DFT results

[DFT-PBE] beryllium manganese fluoride Be2MnF6 (space group C2): formation energy from the elements = -2.9 eV/atom
[DFT-r2SCAN] barium ruthenium silicide BaRuSi (space group P4/nmm): largest site-resolved magnetic moment = 0.04 μ_B, magnetic polarization J = 0.01 T, magnitude of the spin polarisation of the Fermi-level density of states = 12 %
[DFT-r2SCAN] CsPbSn intermetallic (space group I-4): V/N = 48 Å³ per atom
[r2SCAN+U] sodium manganese chromium oxide NaMnCrO4 (space group P4122): V/N = 11 Å³ per atom
[r2SCAN+rVV10] orthorhombic lithium manganese(III) oxide: formation energy from the elements = -2.2 eV/atom [measured: formation enthalpy = -839.4 kJ/mol, or -2.175 eV/atom (powder, 300 K)]
[DFT-HSE06] lutetium tantalate (space group P21212): formation energy from the elements = -3.3 eV/atom
[DD-r2SCANH with spin-orbit coupling] Ba2Zn3As2O2 (space group I4/mmm): difference between the lowest direct and fundamental band gaps (E_dir − E_g) in DD-r2SCANH = 0.11 eV
[DFT-r2SCAN] Cs4VP2F2 (space group I4/mmm) (remark: the magnetic order is undecided): largest site-resolved magnetic moment = 1.11 μ_B, magnetic polarization J = 0.04 T, magnitude of the spin polarisation of the Fermi-level density of states = 100 %, E(lowest non-FM order) − E(FM) = 0.0 meV per magnetic atom
[r2SCAN+U fit to orders, mean field] sodium vanadium fluoride NaV2F6 (space group P312): mean-field estimate of the Curie point from J_ij fitted to spin-configuration energies = 117 K
[DFT-r2SCAN] NaMgIrH6 (space group P3m1): formation energy from the elements = -0.4 eV/atom
[DFT-PBE] Y2Ir2In (space group P4/mbm): formation energy from the elements = -0.7 eV/atom
[r2SCAN+rVV10] Y2BrCl5 (space group Pm): ρ_calc = 3.70 g/cm3, decomposition energy (negative if stable) = 9 meV per atom, E_coh per atom = 4.68 eV/atom
[DFT-r2SCAN] U4CoGa12 (space group Im-3m): V/N = 18 Å³ per atom
[r2SCAN+rVV10] Na2Fe2Cl9 (space group P-1): largest site-resolved magnetic moment = 3.74 μ_B, magnetic polarization J = 0.00 T, E(lowest non-FM order) − E(FM) = -3 meV per magnetic atom
[r2SCAN+rVV10] RbLa3O4F2 (space group P-3m1): net magnetization = 0.0 μ_B/atom
[DFT-PBE] Pd3As (space group I-4): net magnetization = 0.0 μ_B/atom
[DD-r2SCANH] NaMgPO4·H2O (space group Pmn21): calculated bandgap = 9.3 eV
[DFT-r2SCAN] MnNiBe2 intermetallic (space group F-43m): net magnetization = 0.8 μ_B/atom
[r2SCAN+rVV10] Mn2OSe (space group P4/mmm): largest site-resolved magnetic moment = 3.82 μ_B, magnetic polarization J = 0.00 T, E(lowest non-FM order) − E(FM) = -293 meV per magnetic atom
[DFT-PBE] Mn2Fe8Co7B2 (space group Cmmm): largest site-resolved magnetic moment = 2.82 μ_B, magnetic polarization J = 2.11 T, magnitude of the spin polarisation of the Fermi-level density of states = 37 %, E(lowest non-FM order) − E(FM) = 60 meV per magnetic atom
[DFT-r2SCAN] RbCr5Te6Se2 (space group C2/m): ρ_calc = 5.70 g/cm3, decomposition energy (negative if stable) = -4 meV per atom, E_coh per atom = 3.31 eV/atom
[DFT-HSE06] Cu4BS3 (space group R-3): calculated direct band gap = 2.30 eV, ρ_calc = 4.74 g/cm3, decomposition energy (negative if stable) = 184 meV per atom
[DFT-r2SCAN] HfTaNi4 intermetallic (space group P4/mmm): V/N = 13 Å³ per atom
[DFT-HSE06] Ba2NiRhO6 (space group Fm-3m): largest site-resolved magnetic moment = 1.75 μ_B, magnetic polarization J = 0.46 T
[DFT-r2SCAN] GdIr2 intermetallic (space group P63/mmc): net magnetization = 2.3 μ_B/atom [measured: GdIr2 (cubic Laves, Fd-3m): saturation moment per atom = 2.28 μB]
[DFT-r2SCAN] LiTi5Ga3 intermetallic (space group P63/mcm): ρ_calc = 5.31 g/cm3, decomposition energy (negative if stable) = 37 meV per atom, E_coh per atom = 4.14 eV/atom, DOS at E_F = 0.68 per eV per atom
[DFT-r2SCAN] Au4In3Sn5 intermetallic (space group P21): incompressibility = 60 GPa
[rev-vdW-DF2] Te8IBr (space group P1): formation energy from the elements = 0.0 eV/atom
[DFT-r2SCAN] Zn2ScF7 (space group I4/mmm): V/N = 25 Å³ per atom
[DFT-r2SCAN] gadolinium thorium oxide Gd2Th4O11 (space group Cm): formation energy from the elements = -4.0 eV/atom
[DFT-r2SCAN] KUF4 (space group P-6): largest site-resolved magnetic moment = 2.56 μ_B, magnetic polarization J = 0.38 T, E(lowest non-FM order) − E(FM) = 1 meV per magnetic atom
[r2SCAN+rVV10] Pb(OH)2·H2O (space group P21): V/N = 10 Å³ per atom